formula; symmetry; case; theory; remark; result; experiment
Pb5SnS3Se3; P1; Cl substituting for S (next to 5 Pb and 1 Sn), 1 in 6; DFT (PBEsol); doubtful; energy of substitution -0.21 eV; -
Hf2SSe3; Pm; sheet, 3 layers; r²SCAN+D3(BJ); doubtful; conduction band minimum below the vacuum level 5.14 eV; -
RuAl2; I4/mmm; neutral hydrogen interstitial (H_i), 27-atom supercell, Al-rich conditions; SevenNet-l3i5 (machine-learned potential); -; defect formation enthalpy ΔH_f 0.51 eV; -
1T-tin diselenide; P-3m1; -; DFT-LDA; -; volume per atom 24.7 Å3/atom; volume = 25.64 Å³/atom (diffraction)
ordered W0.5Mo0.5Se2; Pmma; 2D form, 2-layer slab; HSE06@PBE; -; ionisation energy 5.26 eV; -
LiNiO6I; P312; -; PET-MAD-S 1.6 (machine-learned potential); -; "arithmetic mean of the Voigt and Reuss shear moduli 38.68 GPa; Young's modulus (Voigt–Reuss–Hill average) 98.92 GPa; elastic constant C11 251.7 GPa; elastic constant C12 85.70 GPa; elastic constant C13 12.94 GPa; elastic constant C33 79.25 GPa"; -
Hf3GeO8; P-43m; neutral vacant oxygen site (VO) (4-fold site), 24-atom host supercell; WC; -; "calculated widest band gap in the vicinity of the Fermi level 3.162 eV; calculated highest occupied to lowest unoccupied eigenvalue gap 3.162 eV"; -
3R-niobium diselenide; -; 2D form, 2-layer slab; MS2; -; work function 5.68 eV; NbSe2 (P63/mmc): work function = 5.9 eV
Cd2ZnS2Se(010) slab; Imm2; 6.2 Å thick film; HSE06@PBE; -; ionisation energy 6.30 eV; -
FeGa3 (iron trigallide); P42/mnm; -; PET-OMat-S (machine-learned potential); -; volume per atom 16.1 Å3/atom; volume = 16.07 Å³/atom (diffraction)
ordered Bi2Se1.5Te1.5; Cm; germanium incorporated on the bismuth sublattice (GeBi) (site 3 of 4), on 1 of 12 sublattice sites; rVV10; -; "lattice parameter along the a axis 7.484 angstrom; lattice parameter b 4.320 angstrom; length of lattice vector c 20.23 angstrom; average distance from the impurity site to the 6 nearest atoms 3.024 angstrom; ΔV/V (per-atom volumes) -1.516 %"; -
TiNiGe2(010) slab; Pmn21; 11.5 Å thick film; r2SCAN meta-GGA; -; density of states within about 0.2 eV of the Fermi energy 0.516 states/eV per atom; -